DFT results

We ran r2SCAN+rVV10 on RhPtAg2Zn4 (P4/mmm) and found that its average volume per atom is 14.4 Å^3/atom. We ran r2SCAN meta-GGA on KLiTiS3 (C2/c) and found that its average volume per atom is 22.1 Å^3/atom. When TaMn4Co10Ge5 (I4/m) is calculated with r2SCAN meta-GGA, the average volume per atom is 11.9 Å^3/atom. When NiFe3O5F (P21/c) is calculated with r2SCAN+U, the average volume per atom is 10.3 Å^3/atom. We ran HSEsol on CaGeN2 (I-42d) and found that its average volume per atom is 12.8 Å^3/atom. We ran HSE06 hybrid DFT on KLuTe2 (P63/mmc) and found that its average volume per atom is 34.8 Å^3/atom. We ran r2SCANh on LiCuMgS2 (P21/m) and found that its average volume per atom is 15.7 Å^3/atom. As measured, Nb3Ir (Pm-3n) has a volume of 16.92 Å³/atom (diffraction). When Nb3Ir (Pm-3n) is calculated with DFT (PBE), the average volume per atom is 17.2 Å^3/atom. We ran r2SCAN meta-GGA on Ta3N4 (I-43d) and found that its average volume per atom is 9.8 Å^3/atom. When Mn2TaMoO6 (P21/c) is calculated with r2SCAN+U, the average volume per atom is 11.3 Å^3/atom. We ran r2SCAN+U+rVV10 on Cs2FeCl5 (P4/mmm) and found that its average volume per atom is 32.4 Å^3/atom. We ran r2SCAN+U on CaFe7O12 (Immm) and found that its average volume per atom is 10.4 Å^3/atom.